DFT results

HSE gives NbCrSr2O6 (C2/m, monoclinic) (+1% uniaxial strain along [010]) (remark: not the ground state) an atomic volume of 12.2 Å³ per atom. r²SCAN gives Pt2RbSe3 (R-3m, rhombohedral) an atomic volume of 27.1 Å³ per atom. HISS gives Zn2Cd3S4Te (R3m, rhombohedral) an atomic volume of 24.6 Å³ per atom. HSE predicts that AuMoZr2 (P4/mmm, tetragonal) has an atomic volume of 19.1 Å³ per atom. SevenNet-0 (machine-learned potential) predicts that Ga2SrBaGe2 (P4mm, tetragonal) has an atomic volume of 27.6 Å³ per atom. r²SCAN gives gamma-Sr2GeSe4 an atomic volume of 29.4 Å³ per atom. As measured, it has a volume of 28.70 Å³/atom (diffraction). r²SCAN predicts that YInLi2Se4 (P2/m, monoclinic) has an atomic volume of 22.5 Å³ per atom. r²SCAN predicts that Cd5STe4 (R3m) has an atomic volume of 33.2 Å³ per atom. rVV10 predicts that CdPdTi6 (Pm-3, cubic) has an atomic volume of 17.1 Å³ per atom. GGA-PBEsol predicts that AuLi2Si (F-43m, cubic) has an atomic volume of 13.6 Å³ per atom. HISS predicts that Ca4Zn2NiRu3 (Cm) has an atomic volume of 20.5 Å³ per atom. optB88-vdW gives Li2ZnI4 (Cmmm) an atomic volume of 29.6 Å³ per atom. When Li2ZnI4 (Pnma) is measured, the volume is 31.79 Å³/atom (diffraction). GGA-PBEsol predicts that Mg3PbSe2Te2 (Amm2, orthorhombic) has an atomic volume of 30.6 Å³ per atom. MACE-MPA-0 (machine-learned potential) predicts that Co2WTa3 (Fmm2, orthorhombic) (-0.75% biaxial strain in the (001) plane) has an atomic volume of 15.1 Å³ per atom. GGA-PBEsol gives half-Heusler ZrPdGe (F-43m) an atomic volume of 18.8 Å³ per atom. r²SCAN gives PtB (C2/m, monoclinic) an atomic volume of 11.6 Å³ per atom. Measurements on PtB (P63/mmc) find a volume of 9.91 Å³/atom (diffraction).